{"formula": "BaZnGe3", "sg": "I-4m2", "case": "wavelength: 800, thickness: 10", "xc": "PBEsol, from the optical spectrum", "plasma frequency ωp of the free electrons [eV]": 3.65}
{"formula": "Pd₉Al₁₆", "sg": "Fm3̄m", "xc": "DFT-r2SCAN", "crystallographic density Dx [g/cm^3]": 5.55, "energy relative to competing phases [meV atom⁻¹]": 41, "cohesive energy (E_coh) [eV atom⁻¹]": 4.46, "DOS at the Fermi level [per eV per atom]": 0.31}
{"formula": "Na₅InO₄", "sg": "Pmmn", "xc": "DFT-r2SCAN", "max. Brillouin FOM (n⁷p²/ρv) [10⁻⁹ m² s/kg]": 12.2, "orientation-averaged dn/dp [10⁻³ per GPa]": -1.45, "maximum stress-optic constant C [per TPa]": 5.58, "largest longitudinal-mode acousto-optic figure of merit [10⁻¹⁵ s³/kg]": 0.90}
{"formula": "Cs2NaSbF6", "sg": "Fm-3m", "xc": "DFT-r2SCAN", "magnetization M [μB/atom]": 0.00}
{"formula": "copper(I) tetraiodomercurate(II) (Cu₂HgI₄)", "sg": "I4̄", "xc": "DFT-HSE06", "calculated band gap Eg [eV]": 1.83, "expt.": "Cu2HgI4 (I-42m): band gap 1.96 eV (film, optical measurement)"}
{"formula": "ZrAu₂Zn", "sg": "P4/mmm", "xc": "PBEsol with the coupling to phonons", "γ [mJ/(mol K²)]": 8.06}
{"formula": "BiSbI₆", "sg": "P312", "xc": "r2SCAN+D4", "magnetization M [μB/atom]": 0.00}
{"formula": "magnesium germanium arsenide (MgGeAs₂)", "sg": "I4̄2d", "xc": "DFT-r2SCAN", "magnetization M [μB/atom]": 0.00}
{"formula": "Ti3Nb3HgIn", "sg": "Pmm2", "xc": "linear response in PBEsol", "λ": 0.54}
{"formula": "KTl₂F₃", "sg": "I4/mmm", "xc": "r2SCAN+rVV10", "calculated direct gap Eg^dir [eV]": 3.18}
{"formula": "BaTaO2N", "sg": "Pmc21", "xc": "DFT-PBEsol", "mean atomic volume [A^3/atom]": 13.8}
{"formula": "KNa(IO₃)₂", "sg": "Pc", "xc": "DFT-r2SCAN", "maximum electromechanical coupling coefficient k_t² [%]": 44.9, "maximum longitudinal piezoelectric strain coefficient [pC/N]": 70.8, "piezoelectric coefficient e33 along the direction of its maximum [C/m2]": 1.30, "largest transverse piezoelectric stress coefficient e31,f of a film clamped in plane [C/m2]": 0.75, "highest longitudinal piezoelectric g constant [mV m/N]": 453.0, "hydrostatic piezoelectric coefficient dh [pC/N]": 40.1}